Formula  Space group  Theory  Result  experiment
MnO2  P63mc, #186  r2SCAN+U+rVV10  theoretical E_gap 2.1 eV  MnO2 (P42/mnm): band gap 0.26 eV (powder)
Sc2C  P63/mmc, #194  r2SCAN meta-GGA  principal component of the electric field gradient at the scandium site 1.30 ×10²¹ V/m²; η of the EFG at Sc 0.00; Sc quadrupolar coupling magnitude 6.93 MHz; highest ν_NQR(Sc) 1.49 MHz; principal component of the electric field gradient at the carbon site 0.53 ×10²¹ V/m²; η of the EFG at C 0.00  -
Na3AlS3  P21/c, #14  r2SCAN meta-GGA  elastic stiffness constant C44 13.4 GPa; elastic stiffness constant C55 15.9 GPa; elastic stiffness constant C66 9.3 GPa; elastic stiffness constant C15 -1.2 GPa; elastic stiffness constant C25 7.9 GPa; elastic stiffness constant C35 0.2 GPa  -
C11H9BrN4S  Pc  r2SCAN+rVV10  theoretical E_gap 2.5 eV  -
MnSe5  P2/m, #10  r2SCAN+rVV10  per-atom electron population of the occupied Mn(3d) states 5.4; Mn 3d-band center vs. VBM (occupied states) -3.33 eV; per-atom electron population of the occupied Se(4p) states 4.2; Se 4p-band center vs. VBM (occupied states) -3.23 eV  -
Ca2TiTaO6  P21/m, #11  r2SCAN+U  bulk/shear modulus ratio 1.86; longitudinal acoustic velocity 7.18 km/s; transverse sound velocity 4.02 km/s; average elastic wave velocity v_m 4.47 km/s; θ_Debye 583 K; minimum lattice thermal conductivity κ_min 1.6 W m⁻¹ K⁻¹  -
Ir4Zn3Ga  I4/mmm  r2SCAN meta-GGA  real permittivity ε′ at 633 nm 0.83; ε_2 at 633 nm 7.5  -
PtGaAl4  I41/amd  r2SCAN meta-GGA  mean Bader charge on platinum atoms -4.49 e; mean Bader charge on gallium atoms -2.61 e; mean Bader charge on aluminum atoms 1.77 e  -
MgNi2In  P63/mmc, #194  r2SCAN meta-GGA  reflectivity at 450 nm 47 %; reflectivity at 550 nm 45 %; reflectivity at 633 nm 54 %; reflectivity at 650 nm 56 %  -
ScRhAl  Pnma, #62  r2SCAN meta-GGA  ΔH_f -1.0 eV/atom  -
LaRhAl6  P4/mmm, #123  r2SCAN meta-GGA  modulus of rigidity (G) 56.7 GPa; Young modulus 141 GPa; ν 0.25; mass density 4.35 g/cm3; hydrostatic bulk modulus 93.7 GPa; universal elastic anisotropy (A_U) 0.03  -
Mg6In5Ga  Cmmm  r2SCAN meta-GGA  per-atom electron population of the occupied In(5s) states 1.4; indium 5s band centre (filled states only, Fermi level at zero) -5.45 eV; per-atom electron population of the occupied In(5p) states 2.8; indium 5p band centre (filled states only, Fermi level at zero) -3.03 eV; per-atom electron population of the occupied Ga(4s) states 1.5; gallium 4s band centre (filled states only, Fermi level at zero) -5.76 eV  -
FeNi3Pd6  P21/m  r2SCAN meta-GGA  magnetic polarization J 0.69 T; spin polarisation P(E_F) -65 %  -
RbAcSiS4  P21/m, #11  r2SCAN + spin-orbit coupling  SOC-corrected r2SCAN band gap 3.39 eV  -
BaPdZn3  Pm-3m, #221  r2SCAN meta-GGA  real permittivity ε′ at 633 nm 11; ε_2 at 633 nm 14  -
CuAu4Ga2  R-3m  r2SCAN meta-GGA  mean atoms-in-molecules (AIM) basin volume for Cu 11.1 Å3; mean atoms-in-molecules (AIM) basin volume for Au 20.8 Å3; mean atoms-in-molecules (AIM) basin volume for Ga 11.9 Å3  -
Sr2YbSbBr3  P4/mmm, #123  r2SCAN+rVV10  nearest-neighbour Sr–Br distance 3.09 Å; nearest-neighbour Yb–Sb distance 3.09 Å  -
NASICON-type Na4Fe2(PO4)3  -  r2SCAN+U  mean atoms-in-molecules (AIM) basin volume for Na 8.6 Å3; mean atoms-in-molecules (AIM) basin volume for Fe 8.5 Å3; mean atoms-in-molecules (AIM) basin volume for P 2.8 Å3; mean atoms-in-molecules (AIM) basin volume for O 15.4 Å3  -
CsVO2(SO4)  Pbcm, #57  r2SCAN meta-GGA  per-atom electron population of the occupied Cs(5p) states 6.0; Cs 5p-band center vs. VBM (occupied states) -5.40 eV; per-atom electron population of the occupied V(3d) states 2.9; V 3d-band center vs. VBM (occupied states) -3.38 eV; per-atom electron population of the occupied S(3p) states 1.2; S 3p-band center vs. VBM (occupied states) -5.84 eV  -
Ba2IrIn6  P-3m1, #164  r2SCAN meta-GGA  average volume per atom 28 A^3/atom  -
Ir2FeGa  P4/mmm, #123  r2SCAN meta-GGA  PDOS(E_F) of iridium 5d orbitals per eV per atom of Ir 0.21; PDOS(E_F) of iron 3d orbitals per eV per atom of Fe 0.48; PDOS(E_F) of gallium 4s orbitals per eV per atom of Ga 0.011; PDOS(E_F) of gallium 4p orbitals per eV per atom of Ga 0.074  -
TiV2Fe  Immm  r2SCAN meta-GGA  principal component of the electric field gradient at the titanium site 1.52 ×10²¹ V/m²; η of the EFG at Ti 0.09; Ti quadrupolar coupling magnitude 9.07 MHz; highest ν_NQR(Ti) 1.94 MHz; principal component of the electric field gradient at the vanadium site -1.63 ×10²¹ V/m²; η of the EFG at V 0.26  -
Zr2Se3  C2/m  r2SCAN meta-GGA  average volume per atom 23 A^3/atom  -
K2TlTeS  P21/m, #11  r2SCAN+rVV10  absorptive part of the interband relative permittivity at 0.5 eV 0.33; absorptive part of the interband relative permittivity at 0.75 eV 1.5; absorptive part of the interband relative permittivity at 1 eV 0.01; absorptive part of the interband relative permittivity at 1.25 eV 0.03; absorptive part of the interband relative permittivity at 1.5 eV 0.46; absorptive part of the interband relative permittivity at 2 eV 1.3  -
NaLuPo2  R-3m, #166  r2SCAN+rVV10 shifted to the HSE06 gap  theoretical absorption onset relative to the band gap 0.59 eV; absorption threshold for vertical transitions at α = 10 μm⁻¹ 2.44 eV; absorption coefficient at 589 nm from direct transitions 0.00 per μm; ideal PCE at 0.5 μm absorber thickness (direct transitions only) 12.6 %  -
Cs2CuBr5  I4mm, #107  HSE06 hybrid DFT  theoretical minimum vertical gap between the valence and conduction bands 1.13 eV; theoretical E_gap with SO coupling 0.83 eV  -
Fe2Pd6Ga  Fmmm, #69  r2SCAN meta-GGA  ρλ along the worst axis 14.7 ×10⁻¹⁶ Ω m²; current spin polarization 64 %  -
LaNi4Sn12  Im-3  r2SCAN meta-GGA  nearest-neighbour Ni–Sn distance 2.55 Å; nearest-neighbour La–Sn distance 3.47 Å  -
K3Fe(SO4)3  R-3, #148  r2SCAN+U  energy above the convex hull 0.0 meV/atom; mass density 2.72 g/cm3  -
CuNiFe4O8  C2/m, #12  r2SCAN+U  elastic stiffness constant C11 279 GPa; elastic stiffness constant C12 145 GPa; elastic stiffness constant C13 144 GPa; elastic stiffness constant C22 324 GPa; elastic stiffness constant C23 130 GPa; elastic stiffness constant C33 307 GPa  -
LaYBi  I4/mmm, #139  r2SCAN+rVV10  ΔH_f -0.8 eV/atom  -
Rh3Sn  Pm-3m, #221  r2SCAN meta-GGA  DOS at the Fermi level (SOC included) 0.90 per eV per atom  -